Calculations on B19 MoPt with MACE-MPA-0 (machine-learned potential) yield a V/N of 15 A^3/atom.
Calculations on BaCu2S2 (space group I4/mmm, no. 139) with GGA-PBEsol yield an elastic modulus C33 of 126.2 GPa, an elastic modulus C44 of 30.98 GPa, a VRH Poisson's ratio of 0.303, a polycrystalline longitudinal sound velocity of 4.563 km/s, a vt (polycrystal) of 2.424 km/s and a ΘD (elastic) of 306.2 K.
With GGA-PBEsol, we obtain for GaSb a V/N of 29 A^3/atom.
Calculations on wurtzite CdS with PET-OMAD-S (machine-learned potential) (remark: without LO-TO splitting) yield a highest optical phonon frequency at Γ of 294 cm^-1. When CdS (F-43m) is measured, the highest zone-centre phonon is 246 cm⁻¹ (film, 4.1 nm, 100 K, in situ resonant Raman).
Calculations on Ti5C2N3 (space group R-3m, no. 166) with GFN1-xTB (tight binding) (remark: without LO-TO splitting) yield a highest optical phonon frequency at Γ of 539 cm^-1.
With GGA-PBE, we obtain for ZrO2 (space group Pbcn) (remark: without LO-TO splitting) a highest optical phonon frequency at Γ of 742 cm^-1. Measurements on ZrO2 (monoclinic, P21/c) find a highest zone-centre phonon of 753 cm⁻¹ (powder, Raman spectroscopy).
With GGA-PBEsol, we obtain for La2NiSiO6 (space group P4/mmm) (at 6 GPa) (remark: not the ground state) a V/N of 10 A^3/atom.
Calculations on CuBiSe2 (space group Pmmn) (+0.8% biaxial strain in the (010) plane) with PBE+D3(BJ) (remark: doubtful) yield a mean in-plane stress (negative in compression) of 0.684 GPa.
Calculations on ordered Zr0.5Ti0.5Ge (space group Amm2, no. 38) (biaxially strained by +2% in the (001) plane) with PW91 yield a D(E) averaged from about 0.2 eV below to about 0.2 eV above EF of 0.470 states/eV per atom.
Calculations on hcp Ru (space group P63/mmc) with GFN1-xTB (tight binding) yield a V/N of 14 A^3/atom. Experimentally, it has a volume of 13.55 Å³/atom (diffraction).
With r²SCAN, we obtain for a free-standing 2D crystal of SnPt2S2Te3Se (+2.4% uniaxial strain along the shortest lattice vector, other dimensions fixed) a mh* (harmonic average over directions) of 0.885 mₑ, an energy relative to the unstrained structure of 5.384 meV/atom and a σ2D (uniaxial, tensile positive) of 1.726 N/m.
Calculations on MoRu (space group P4/mmm, no. 123) (at the lattice parameters of MoCu) with LDA yield a minimum optical phonon frequency ω_min at the Γ point (imaginary modes negative) of 173.3 cm^-1.
With SevenNet-0 (machine-learned potential), we obtain for Be12Cr (space group I4/mmm, no. 139) an elastic modulus C44 of 52.53 GPa.
Calculations on a free-standing 2D crystal of WAsBr (both in-plane lattice constants changed by +1%) with BLYP yield an energy relative to the unstrained structure of 1.801 meV/atom and an average in-plane stress (tensile positive) of 0.894 N/m.
Calculations on SnZnSeTe (space group Pm, no. 6) with PET-OMat-S (machine-learned potential) yield a formation energy per atom of -0.4 eV/atom.
Calculations on ordered Ba0.5Sr0.5ZrO3 (space group R3m, no. 160) (biaxially strained by +1.5% in the (0001) plane) with MACE-MPA-0 (machine-learned potential) yield an energy relative to the unstrained structure of 5.545 meV/atom and a mean in-plane stress (negative in compression) of 3.863 GPa.
Calculations on Mg2CdZn3O6 (space group P3m1) (-2.4% biaxial strain in the (11-20) plane) with r2SCAN+D4 yield a calculated lowest direct bandgap of 2.023 eV.
Calculations on ordered AlTe0.25Se0.25S0.5 (space group P3m1, no. 156) with PBE+D3(BJ) yield a D_calc of 3.233 g/cm3, an average nearest-neighbor distance ⟨dNN⟩ of 2.438 angstrom, a cell length a of 3.722 angstrom, a c-axis lattice parameter of 16.21 angstrom and a mean distance between the aluminum site and the 4 closest atoms of 2.472 angstrom.
With LDA, we obtain for HfTa2NbC4 (space group Cm, no. 8) (biaxially strained by -2.25% in the (001) plane) a D(E) averaged from about 0.2 eV below to about 0.2 eV above EF of 0.310 states/eV per atom, an energy relative to the unstrained structure of 26.96 meV/atom and a mean in-plane stress (negative in compression) of -18.08 GPa.
Calculations on Hf2InS3 (space group P-3m1, no. 164) with r²SCAN yield a D(E) averaged from about 0.2 eV below to about 0.2 eV above EF of 0.423 states/eV per atom.
Calculations on NaCl-type NaBr (P = 6 GPa) with AM05 yield a calculated lowest direct bandgap of 4.672 eV. Experiment gives NaBr (NaCl structure, Fm-3m) at ambient pressure a band gap of 7.5 eV.
Calculations on H2SeO4 (space group P2_12_12_1, no. 19) (uniaxial strain ε = +1% along [010]) with LDA (remark: doubtful) yield a mh* (harmonic average over directions) of 4.365 mₑ.
Calculations on L10 PtPd (space group P4/mmm) with vdW-DF-C09 yield a V/N of 15 A^3/atom.
With HSE06@PBE, we obtain for ordered CsAuBr2.5Cl0.5 (space group Fmm2, no. 42) (biaxially strained by -1.5% in the (001) plane) a calculated lowest direct bandgap of 1.122 eV.